Task: estimate the rSCAN result for tetragonal FeScO₃ (P4mm, No. 99).
Answer: highest spin magnetic moment among all atomic sites 3.890 Bohr magnetons
When FeScO3 (R3c) is measured, the ordered moment is 3.71 μB (for Fe, roughly, at 5 K).

Q: What does DFT (r2SCAN) give for tetragonal MnCu₂GeS₄ (I4̄2m, No. 121) (+2% biaxial strain in the (001) plane, other dimensions held)?
A: The highest spin magnetic moment among all atomic sites is 4.365 Bohr magnetons, the median optical transition energy is 4.753 eV, the E(ε) − E(0) is 7.241 meV/atom and the average of the two in-plane principal stresses (tension taken as positive) is 3.196 GPa.
When unstrained MnCu2GeS4 (Pmn21) is measured, the ordered moment is 4.3 μB (for Mn, neutron diffraction).

Task: estimate the r2SCAN+rVV10 result for CrGaSe3 (P21/m) (spins alternating (010) planes).
Answer: highest spin magnetic moment among all atomic sites 3.116 Bohr magnetons and energy referenced to the state obtained from a ferromagnetic (FM) initial guess 5.19 meV per Cr atom

Q: What does HISS give for rhombohedral CrZnF₆ (R3̄, No. 148)?
A: The highest spin magnetic moment among all atomic sites is 1.730 Bohr magnetons.

Task: estimate the DD-r2SCANH result for cubic TiMnF₆ (Fm3̄m, No. 225) (-1.5% biaxial strain in the (111) plane, other dimensions held).
Answer: highest spin magnetic moment among all atomic sites 4.669 Bohr magnetons

Q: What does PBEsol+SOC give for trigonal MnMgCl₆ (P312, No. 149)?
A: The highest spin magnetic moment among all atomic sites is 2.743 Bohr magnetons and the max. abs. orbital moment on a single atom is 0.003 Bohr magnetons.

Q: What does mBEEF give for hexagonal MnSe (P6₃/mmc, No. 194) (spins up-up-down-down) (remark: doubtful: it relaxed to a cell whose proportions differ from the given one's by over 8%)?
A: The highest spin magnetic moment among all atomic sites is 4.439 Bohr magnetons and the relative total energy (ferromagnetic start = 0) is -87.30 meV per Mn atom.

Task: estimate the PBEsol+SOC result for NaTbO2 (R-3m).
Answer: highest spin magnetic moment among all atomic sites 5.737 Bohr magnetons and max. abs. orbital moment on a single atom 1.203 Bohr magnetons

Q: What does vdW-DF2 give for MgMnO3 (Cmcm) (remark: not the ground state)?
A: The highest spin magnetic moment among all atomic sites is 2.467 Bohr magnetons, the MAE (positive for easy axis) is 0.001 meV/atom, the MAE per unit volume (positive for easy-axis anisotropy) is 0.010 MJ/m³ and the orbital magnetic moment μ_L of the most magnetic species is -0.022 Bohr magnetons.
Measurements on MgMnO3 (R-3) find an ordered moment of 2.527 μB (for Mn, 3 K, powder neutron diffraction).

Q: What does hybrid DFT (HSE06) give for hexagonal FeRbI₃ (P6₃/mmc, No. 194) (spins parallel)?
A: The highest spin magnetic moment among all atomic sites is 3.563 Bohr magnetons.

Task: estimate the LDA+U result for orthorhombic FeMgLiO₃ (Imm2, No. 44) (-0.75% uniaxial strain along [001]).
Answer: highest spin magnetic moment among all atomic sites 3.981 Bohr magnetons

Task: estimate the BLYP+U result for monoclinic Cr₂Mg₂O₇ (C2/m, No. 12) (spins 120° spiral).
Answer: highest spin magnetic moment among all atomic sites 1.405 Bohr magnetons and total energy with respect to the solution started from parallel spins 2.315 meV per Cr atom